Computed values

Ga4Al3N7 (R3m) by rSCAN → hole mass (harmonic mean over directions) 0.725 m_e
ordered AlP0.25As0.375Sb0.375 (P3m1) by DFT (PBE) → energy of formation -0.34 eV per atom
t-Te, -0.75% axial strain in the [11-20] direction by PBE+rVV10L → energy relative to the unstrained cell 0.170 meV/atom, uniaxial stress, positive in tension -0.206 GPa
ordered Ta0.25Nb0.75C (Cmmm) by DFT (PBE) → lattice constant a 6.336 Å, lattice constant b 8.966 Å, lattice constant c 3.170 Å, density 9.364 g/cm³, mean distance to the nearest neighbour 2.236 Å, shortest distance from C to its first shell of neighbours 2.231 Å
SrMnSbF (P4/nmm), +1.5% axial strain in the [001] direction by DFT (PBEsol) → volume 20.9 Å³ per atom
Sb2SeTe2, 2D form, biaxial in-plane strain ε = +1.5% by DFT (PBE) (remark: doubtful) → ionization potential 5.53 eV
NiCd2Al (Pm) by r2SCAN meta-GGA → theoretical band gap 0.00 eV
ordered Ga0.625Al0.375N (P3m1), at the lattice parameters of In5Al3N8 by DFT (PBE) → hole mass (harmonic mean over directions) 0.402 m_e
Ge2SbGaTe5 (P3m1) by DFT-LDA → density of states within about 0.2 eV of the Fermi level 0.288 states/eV per atom
ScB5N6 (P-6m2) by MACE-MPA-0 (machine-learned potential) (remark: doubtful: it includes the strain energy of another functional's geometry) → energy of formation -0.19 eV per atom
Mg4TiSiO8 (F-43m) by MACE-MPA-0+D3(BJ) (machine-learned potential) → longitudinal speed of sound in a polycrystal 9.111 km/s, transverse speed of sound in a polycrystal 5.162 km/s, elastic Debye temperature 791.1 K
Ga5P3As2 (R3m), -2.25% biaxial strain in the (0001) plane by PET-MAD-S 1.6 (machine-learned potential) → energy relative to the unstrained cell 11.95 meV/atom, mean in-plane stress, positive in tension -4.150 GPa
WMn2Sn (Fm-3m) by DFT-LDA → mean Fermi velocity 2.772 10⁵ m/s
cristobalite-type BAsO4 by WC → volume 11.6 Å³ per atom [expt.: volume 11.26 Å³/atom (diffraction)]
InGa2P3 (P3m1) by DFT (PBE) → elastic Debye temperature 367.7 K
CsPbCl3 (R3m), (0001) in-plane biaxial strain of -0.5% by SevenNet-l3i5 (machine-learned potential) (remark: doubtful) → volume 37.6 Å³ per atom [expt.: unstrained CsPbCl3 (Pm-3m): volume 35.22 Å³/atom (diffraction)]